Calculations on Co1 Cu1 Ni1 [Imm2] with MACE-MPA-0 (machine-learned potential) yield a ΔE_f of 0.1 eV/atom.
Calculations on Al3 Cu2 Mg1 [P4/mmm] with r2SCAN yield an electronic density of states near the Fermi level (within about 0.2 eV) of 0.281 states/eV per atom, a direction-averaged Drude plasma frequency of 7.491 eV, an in-plane Drude plasma frequency of 7.846 eV, a ħω_p,c of 6.726 eV, a directionally averaged resistivity–mean free path product of 9.855 10⁻¹⁶ Ω m² and a ρλ perpendicular to the c-axis of 9.057 10⁻¹⁶ Ω m².
With SCAN+rVV10, we obtain for Bi1 Hf2 Ir2 Sb1 [P-4m2] a V/N of 21 Å3/atom.
Calculations on chalcopyrite BeSiAs2 [I-42d] with PBEsol yield a highest Γ-point phonon frequency of the simulation cell of 558.2 cm-1.
With HSE06+D3, we obtain for F1 Ga1 S1 [R3m] (under 4 GPa pressure) a V/N of 18 Å3/atom.
Calculations on Al2 Cu1 Mo3 [Amm2] with PBEsol yield a K_0 of 190 GPa.
With PET-OMat-S+D3(BJ) (machine-learned potential), we obtain for BaZrO3 [I4/mcm] a V/N of 15 Å3/atom. In the lab, BaZrO3 (Pm-3m) shows a volume of 14.73 Å³/atom (diffraction).
Calculations on C4 V1 W3 [Cmm2] with PET-MAD-S 1.6 (machine-learned potential) yield a Hill shear modulus of 247.4 GPa, a VRH Young's modulus of 587.5 GPa, a Poisson's ratio (Voigt–Reuss–Hill average) of 0.187, a longitudinal sound speed in the polycrystalline material of 6.961 km/s, a transverse acoustic velocity v_T in polycrystalline form of 4.318 km/s and a θ_D^el of 654.1 K.